Simulation summary

In the lab, unstrained Co (P63/mmc) shows a volume of 11.08 Å³/atom (diffraction). hcp Co [P63/mmc] (-1% biaxial strain in the (0001) plane) was studied in MEAM (force field), where its atomic volume equals 10.9 Å³/atom.

ZnPb3O4 [P4mm] (+1% uniaxial strain along [100]) was studied in revPBE+D3(BJ), where its atomic volume equals 18.0 Å³/atom.

As measured, NaMnF3 (Pnma) has a volume of 12.76 Å³/atom (diffraction). sodium manganese trifluoride [No. 221] was studied in MACE-MPA-0 (machine-learned potential) (remark: not the ground state), where its atomic volume equals 14.9 Å³/atom.

Within DFT-LDA, Zn2SeTe [No. 156] is found to have an atomic volume of 24.3 Å³/atom.

Within PET-OMAD-S (machine-learned potential), CdHgZn2Se4 [No. 156] is found to have an atomic volume of 25.3 Å³/atom.

Li2SrTaNbO7 [No. 107] (-3% uniaxial strain along [001]) was studied in DFT (PBEsol), where its atomic volume equals 11.5 Å³/atom.

In experiments on NiSi3P4 (I-42m), the volume is 17.22 Å³/atom (diffraction). Within DFT (PBE), NiSi3P4 [I-42m] is found to have an atomic volume of 17.7 Å³/atom.

In the lab, NaH2AlCO5 (Imma) shows a volume of 9.84 Å³/atom (diffraction). NaH2AlCO5 [No. 74] was studied in PBE+D3(BJ), where its atomic volume equals 9.9 Å³/atom.

Within EAM (force field), Au3Ag5 [No. 6] (+1% uniaxial strain along [100]) is found to have an atomic volume of 17.0 Å³/atom.

Within DFT (PBE), zirconium cobalt hydride [No. 63] (-1.5% biaxial strain in the (001) plane) is found to have an atomic volume of 7.8 Å³/atom.

Within r2SCAN meta-GGA, GeSi5 [No. 51] (-1.6% uniaxial strain along [010]) is found to have an atomic volume of 20.3 Å³/atom.

CdHgZn3S5 [No. 160] (+0.8% biaxial strain in the (0001) plane) was studied in Stillinger-Weber (force field), where its atomic volume equals 21.9 Å³/atom.